Simulation summary

With HSE06, we obtain for Ag₂OF₂ in C2/m, monoclinic a computed least direct gap of 1.58 eV.

Calculations on Zn₂MnS₃ in Cc, monoclinic with HSE06 yield a computed least direct gap of 3.46 eV.

With HSE06, we obtain for Mg8B5N10I in Imma a computed least direct gap of 3.96 eV, a computed band gap with spin-orbit coupling of 3.93 eV and a computed least direct gap with spin-orbit coupling of 3.96 eV.

With HSE06, we obtain for PdTiF6 in R-3 a computed least direct gap of 4.15 eV.

With HSE06, we obtain for Ca₂SiS₄ in Fddd, orthorhombic a computed least direct gap of 3.88 eV and a computed band gap with spin-orbit coupling of 3.72 eV.

Calculations on AsN4S4F5 in P21/m with HSE06 yield a computed least direct gap of 2.64 eV and a computed band gap with spin-orbit coupling of 2.19 eV.

Calculations on Cs₂YbBr₂F₂ in I4/mmm, tetragonal with HSE06 yield a computed least direct gap of 2.91 eV, a computed band gap with spin-orbit coupling of 2.26 eV and a computed least direct gap with spin-orbit coupling of 2.26 eV.

With HSE06, we obtain for Na₃Sr₂TaS₆ in C2/m, monoclinic a computed least direct gap of 2.65 eV, a computed band gap with spin-orbit coupling of 2.46 eV and a computed least direct gap with spin-orbit coupling of 2.61 eV.

Calculations on Yb₂CuOsO₆ in C2/m, monoclinic with HSE06 yield a computed least direct gap of 0.69 eV.

Calculations on KTlBa₂F₈ in P2/m, monoclinic with HSE06 yield a computed least direct gap of 4.75 eV, a computed band gap with spin-orbit coupling of 4.75 eV and a computed least direct gap with spin-orbit coupling of 4.77 eV.

Calculations on SrMoSbO₆ in P3̄1c, trigonal with HSE06 yield a computed least direct gap of 1.94 eV.

Calculations on Ga₂Te₂IBr in Cm, monoclinic with HSE06 yield a computed least direct gap of 1.90 eV, a computed band gap with spin-orbit coupling of 1.39 eV and a computed least direct gap with spin-orbit coupling of 1.73 eV.

With r²SCAN+rVV10, we obtain for C₁₀H₈O₂ in P1̄, triclinic a computed least direct gap of 3.00 eV.

Calculations on PbEuI₄ in P2/m, monoclinic with HSE06 yield a computed least direct gap of 2.71 eV.

With r²SCAN+rVV10, we obtain for KTl2Br4 in P2/m a computed least direct gap of 0.39 eV and a computed band gap with spin-orbit coupling of 0.16 eV.

Calculations on Sr2CrNbO6 in C2/m with HSE06 yield a computed least direct gap of 3.71 eV.

Calculations on raspite-type PbWO₄ with HSE06 yield a computed least direct gap of 3.95 eV, a computed band gap with spin-orbit coupling of 3.75 eV and a computed least direct gap with spin-orbit coupling of 3.78 eV. In experiments on PbWO4 (P21/c), the optical gap is 3.75 eV (6 K, exciton band from reflectance with Kramers-Kronig analysis).

With HSE06, we obtain for KTlMnF₆ in P3̄1c, trigonal a computed least direct gap of 2.73 eV and a computed band gap with spin-orbit coupling of 2.72 eV.

Calculations on BiCd(BF₄)F₆ in P2₁/c, monoclinic with HSE06 yield a computed least direct gap of 4.68 eV, a computed band gap with spin-orbit coupling of 4.71 eV and a computed least direct gap with spin-orbit coupling of 4.71 eV.

Calculations on C₆H₄IN₃ in P2₁/c, monoclinic with HSE06 yield a computed least direct gap of 3.82 eV, a computed band gap with spin-orbit coupling of 3.66 eV and a computed least direct gap with spin-orbit coupling of 3.80 eV.

Calculations on CeCrBO₅ in C2/c, monoclinic with HSE06 yield a computed least direct gap of 1.98 eV.

Calculations on CsSrBr₃ in Pnma, orthorhombic with HSE06 yield a computed least direct gap of 5.88 eV, a computed band gap with spin-orbit coupling of 5.71 eV and a computed least direct gap with spin-orbit coupling of 5.71 eV.

Calculations on Cs₂CdH₄ in Pnma, orthorhombic with HSE06 yield a computed least direct gap of 4.81 eV and a computed band gap with spin-orbit coupling of 4.77 eV.

With HSE06, we obtain for (NH₄)₂PtI₆ in Fm3̄m, cubic a computed least direct gap of 0.94 eV, a computed band gap with spin-orbit coupling of 0.82 eV and a computed least direct gap with spin-orbit coupling of 0.99 eV. Experimentally, (NH4)2PtI6 (Fm-3m) has a band gap of 1.36 eV (cubic vacancy-ordered double perovskite, UV-vis absorption).

With HSE06, we obtain for ZnV₂O₄ in P1, triclinic a computed least direct gap of 2.63 eV.

Calculations on LaSe₂ in P2₁/c, monoclinic with HSE06 yield a computed least direct gap of 1.24 eV and a computed band gap with spin-orbit coupling of 0.66 eV. As measured, LaSe2 (P21/c) has a band gap of 1.06 eV (film, optical transmission).

With HSE06, we obtain for CoHF₃ in P2₁/c, monoclinic a computed least direct gap of 5.08 eV.

Calculations on Ba₂CuZn₂P₃ in P6₃/mmc, hexagonal with HSE06 yield a computed least direct gap of 0.85 eV, a computed band gap with spin-orbit coupling of 0.51 eV and a computed least direct gap with spin-orbit coupling of 0.84 eV.

Calculations on BaGaF₅ in C2/c, monoclinic with HSE06 yield a computed least direct gap of 8.32 eV and a computed band gap with spin-orbit coupling of 8.31 eV.

Calculations on Mg2InSbO6 in R3 with HSE06 yield a computed least direct gap of 4.18 eV, a computed band gap with spin-orbit coupling of 4.07 eV and a computed least direct gap with spin-orbit coupling of 4.17 eV.

Calculations on CaCeFeN₃ in P2₁/m, monoclinic with HSE06 yield a computed least direct gap of 1.09 eV.

Calculations on MgAl₂O₄ in Cm, monoclinic with HSE06 yield a computed least direct gap of 6.52 eV and a computed band gap with spin-orbit coupling of 6.47 eV.